First-principles data

Si₂CGe(110) (I4̄2d, no. 122), 8.8 Å slab / r2SCAN / ionization energy 4.9 eV
SnZrO₄, two-dimensional structure / PBEsol / ionization energy 8.0 eV
SnSSe(110) (I4₁md, no. 109), 5.3 Å slab / PBEsol / ionization energy 5.5 eV
SnO₂(0001) (P3₁21, no. 152), 6.3 Å slab / HSE06@PBE / ionization energy 9.2 eV; vs measured: SnO2 (P42/mnm): ionisation energy = 8.6 eV
SnP₂S₆ (R3, no. 146), two-dimensional structure, 1-layer slab / optB88-vdW / ionization energy 6.2 eV
Hf₂Sn₂TeS₃Se₄, two-dimensional structure / PBEsol / ionization energy 5.9 eV
Na₂ThF₆(101̄0) (P6̄2m, no. 189), 5.2 Å slab / r2SCAN+D4 / ionization energy 8.0 eV
Ga₂PSb(112̄0) (P3m1, no. 156), 4.1 Å slab / PBE / ionization energy 5.3 eV
rock-salt CaSe (Fm-3m), (001) surface, 5.9 Å film / HSE06@PBE / ionization energy 5.5 eV
WSSe (P-3m1), sheet, 1 layer / HSE06@PBE (remark: doubtful) / ionization energy 5.3 eV
baddeleyite-type TiO2 (P21/c), (001) surface, 10.0 Å film / r2SCAN / ionization energy 8.0 eV; vs measured: TiO2 (P42/mnm): ionisation energy = 7.36 eV (single crystal, (001) face, photoelectron spectroscopy)
In₂O₃, thin (0001)-oriented layer, film thickness ~10 Å / RPBE / ionization energy 6.2 eV